Simulation summary

gray tin (Sn), (1 1 0) face, 7.0 Å slab, dangling bonds saturated with H by PBE → ionization potential 4.7 eV
MgCd4SSe4(1 0 0) surface (space group No. 44), d_slab = 4.3 Å by PET-OMAD-S (machine-learned potential) → surface energy 0.3 J/m2
Cd2SnO4(0 1 0) surface (space group No. 55), d_slab = 10.0 Å by PBEsol → mean distance to the nearest neighbour 2.095 Å, distance between the film's outermost nuclei 8.591 Å, shortest distance between two atoms 2.034 Å
Al2Si2O7(0 0 1) surface (space group No. 15), d_slab = 13.2 Å by PBEsol → mean distance to the nearest neighbour 1.646 Å, distance between the film's outermost nuclei 11.62 Å, shortest distance between two atoms 1.597 Å
Ga3PAsSb(0 1 0) surface (space group No. 8), d_slab = 8.1 Å by PBE0@PBE → ionization potential 5.6 eV
InTe (space group No. 187) by HSE06+D3(BJ) → calculated smallest direct gap 0.829 eV [expt.: InTe (I4/mcm): band gap 0.22 eV (polycrystal, optical absorption)]
IrRhO4 (space group No. 65) by PBE (remark: doubtful) → formation energy -0.8 eV/atom
CuAu-ordered Ga2AsP (space group P-4m2) by PBE → shear modulus (Hill average) 45.64 GPa, Young's modulus (Hill average) 112.0 GPa, energy of mixing from GaAs and GaP in the F-43m structure 9.504 meV/atom, Poisson's ratio (Hill average) 0.227, longitudinal speed of sound in a polycrystal 5.312 km/s, transverse speed of sound in a polycrystal 3.156 km/s
WAlN2(11-20) surface (space group No. 156), d_slab = 8.9 Å by PBE (remark: doubtful: it includes the strain energy of another functional's geometry) → surface energy 1.4 J/m2
ScGaYAlN4 (space group No. 6), neutral Y-on-Sc antisite (Y_Sc), 32-atom host supercell by HSE03 → calculated widest gap near the Fermi level 2.677 eV, calculated gap between filled and empty levels 2.677 eV
Cd3SSeTe (space group No. 156) by SevenNet-0 (machine-learned potential) → formation energy -0.6 eV/atom
Pt4GeSi(0 1 0) surface (space group No. 12), d_slab = 8.0 Å by r²SCAN → calculated band gap 0.0 eV
TiMoN2 (space group No. 156), O on the N site (O_N) (site 2 of 4), with 6.25% oxygen by PBE → spin polarisation near the Fermi level -2.95 %
CoIrCl6, In on the Ir site (In_Ir) in a sheet, substitution level 1/4 by PBE → electron affinity 5.5 eV
Ni3In2Bi2(0 0 1) surface (space group No. 12), d_slab = 5.2 Å by PBE → surface energy 0.6 J/m2
CoRh2CuAl8 (space group Cmmm) by SCAN (remark: doubtful: it includes the strain energy of another functional's geometry) → formation energy -0.6 eV/atom
Zr4AgCu (space group No. 12) by r²SCAN → density of states within about 0.2 eV of the Fermi level 0.595 states/eV per atom
TiO2 (space group Pnma), (001) surface, 9.1 Å film by PBE → ionization potential 6.6 eV [expt.: TiO2 (P42/mnm): ionisation energy 7.36 eV (single crystal, (001) face, photoelectron spectroscopy)]
Al4P2AsSb(0 1 0) surface (space group No. 8), d_slab = 4.1 Å by PBEsol → electron affinity 3.8 eV
NaCl by WC → calculated smallest direct gap 4.910 eV [expt.: band gap 9.0 eV]
SnGeSi2O8 (space group No. 6) by MACE-MPA-0 (machine-learned potential) → formation energy -2.2 eV/atom
FeOCl-type TiNBr, S on the Br site (S_Br), with 12.5% sulfur by PBE+D3(BJ) (remark: doubtful: the moment doesn't fit the electron count, so bands are partly filled on this k-mesh) → net spin moment of the cell 0.555 μB, largest spin moment on one atom 0.249 μB
wurtzite ZnTe (space group P63mc), neutral Te vacancy, under +1% of biaxial strain in the (0001) plane, 36-atom cell by HSE06@PBE → calculated widest gap near the Fermi level 2.098 eV, calculated gap between filled and empty levels 2.098 eV [expt.: ZnTe (P63mc): band gap 2.3 eV (nanostructure, micro-photoluminescence of single nanowires at room temperature)]
Pd2GeSi (space group Pmn21), (100) surface, 6.9 Å film by PET-OMAD-S (machine-learned potential) → surface energy 1.4 J/m2